Computed values

Ti2SeS (Imm2), +1.5% biaxial strain in the (100) plane, other dimensions held by r2SCAN+SOC (remark: doubtful) -> density of electronic states g(E) within roughly 0.2 eV on either side of the Fermi level 0.177 states/eV per atom
PbSb2O6-type calcium metaantimonate (No. 162), +0.8% (10-10) biaxial strain by HSEsol -> calculated energy band gap 4.44 eV; vs observed: unstrained CaSb2O6 (layered structure, P-31m): band gap = 3.6 eV
MgZnO2 (P4/mmm), -0.75% biaxial strain in the (100) plane by GW (G0W0@PBE) -> calculated Eg^dir 4.260 eV; vs observed: MgZnO2 (alloy, P63mc): band gap = 4.5 eV (film)
C3 Ta2 V1 (No. 15) by LDA -> density of electronic states g(E) within roughly 0.4 eV on either side of the Fermi level 0.444 states/eV per atom
Co4 Hf3 Ni2 Si6 (No. 22), +0.5% (001) biaxial strain by PBEsol -> density of electronic states g(E) within roughly 0.4 eV on either side of the Fermi level 0.631 states/eV per atom, E_strained − E_unstrained 0.801 meV/atom, average of the two in-plane principal stresses (tension taken as positive) 1.944 GPa
Ba3ZrTi2O9 (P4mm) by PBEsol -> calculated energy band gap 1.83 eV
GaAl4As5 (R3m) by LDA -> calculated energy band gap 1.31 eV
NbMoCSi (R3m) by PET-MAD-S 1.6 (machine-learned potential) -> formation enthalpy -0.31 eV per atom
orthorhombic potassium niobium oxide, under biaxial strain of +2% in the (100) plane, other dimensions fixed by PBEsol -> calculated Eg^dir 3.073 eV
Ag2 Nb1 O6 Ta1 (No. 146), +1.6% (11-20) biaxial strain by PBEsol -> calculated energy band gap 1.58 eV
RuIr (P4/mmm) by PBEsol -> density of electronic states g(E) within roughly 0.2 eV on either side of the Fermi level 0.893 states/eV per atom, mean Fermi velocity ⟨vF⟩ 6.964 10⁵ m/s
B1 yttrium mononitride by PBE -> bulk modulus B0 160 GPa
Cr1 Hf1 N3 Nb1 (No. 156), under uniaxial strain of -1% in the [0001] direction by PBEsol -> magnetic moment per atom 0.36 μB per atom
In2 Na1 (No. 139) by PBE+D3 -> density of electronic states g(E) within roughly 0.2 eV on either side of the Fermi level 0.323 states/eV per atom, mean Fermi velocity ⟨vF⟩ 9.175 10⁵ m/s
defect chalcopyrite zinc gallium sulfide, under uniaxial strain of -1% in the [100] direction by r2SCAN -> hole effective mass (harmonic mean over directions) 0.649 m_e, E_strained − E_unstrained 0.374 meV/atom, σ (uniaxial, tension positive) -0.497 GPa
Ga4 S2 Se1 Te1 (No. 156), +1.5% (0001) biaxial strain by rVV10 -> (0001) out-of-plane strain -1.110 %